Calculated properties

rock-salt TiC in Fm-3m, +2% uniaxial strain along [001] by GFN1-xTB (tight binding) => volume 10 Å³/atom; vs experiment: unstrained TiC (Fm-3m): volume = 10.13 Å³/atom (diffraction)
HfWCSi in R3m by r2SCAN meta-GGA => volume 14 Å³/atom
BeHgZn2Te4 in P-4m2, Pmm2 ordering, 57% unlike pairs by DFT (PBEsol) => volume 28 Å³/atom
TaWCo3Cu in R3m, +0.5% equibiaxial strain in (0001) by MACE-MPA-0 (machine-learned potential) => volume 13 Å³/atom
YLu2F9 in P-3m1, uniaxial [11-20] strain of +1% by DFT (PBEsol) (remark: doubtful) => volume 14 Å³/atom
Ge4Si in C2/m, +0.8% equibiaxial strain in (100) by DFT (PBE) => volume 23 Å³/atom
hcp thulium in P63/mmc by DFT-LDA => volume 28 Å³/atom; vs experiment: volume = 30.27 Å³/atom (diffraction)
strontium bismuth tantalum oxide (SrBi2Ta2O9) in I4/mmm, -3% equibiaxial strain in (001) by DFT (PBEsol) => volume 13 Å³/atom; vs experiment: unstrained SrBi2Ta2O9 (I4/mmm): volume = 13.85 Å³/atom (diffraction)
SiGe7 in Pmm2 by GFN1-xTB (tight binding) => volume 24 Å³/atom
HfZrSnO6 in P3m1 by DFT (PBE) => volume 11 Å³/atom
hessite (disilver telluride) by SevenNet-l3i5 (machine-learned potential) => volume 23 Å³/atom; vs experiment: volume = 22.61 Å³/atom (diffraction)
Pb2FeTaO6 in Fm-3m by SevenNet-l3i5 (machine-learned potential) => volume 13 Å³/atom
ZrTaSi4 in F222 by DFT (PBEsol) => volume 15 Å³/atom
elemental bismuth (Bi) in C2/m by MACE-MPA-0 (machine-learned potential) => volume 35 Å³/atom; vs experiment: Bi (R-3m): volume = 35.38 Å³/atom (diffraction)
barium tritelluride (BaTe3) in P-421m by PET-OMat-S (machine-learned potential) => volume 36 Å³/atom
YGa2 in P6/mmm by PET-MAD-S 1.6 (machine-learned potential) => volume 21 Å³/atom; vs experiment: volume = 21.10 Å³/atom (diffraction)
NiRhCuAl in F-43m by DFT (PBE) => volume 13 Å³/atom
SbGaN2 in P3m1 by DFT-LDA => volume 16 Å³/atom
CdMgTe2 in P3m1 by revPBE => volume 37 Å³/atom
InGaSe2 in P63mc by PET-OMat-S+D3(BJ) (machine-learned potential) => volume 27 Å³/atom
Sn4Pb2Se3Te3 in P2/m, 4 GPa by r2SCAN meta-GGA => volume 29 Å³/atom
TaWCN in R3m, uniaxial [0001] strain of -3% by PET-MAD-S 1.6 (machine-learned potential) => volume 11 Å³/atom
Ge2SbScTe5 in P3m1 by rev-vdW-DF2 => volume 29 Å³/atom
PbSrTi2O6 in Fm-3m, uniaxial [001] strain of +1% by PET-MAD-S 1.6+D3(BJ) (machine-learned potential) => volume 12 Å³/atom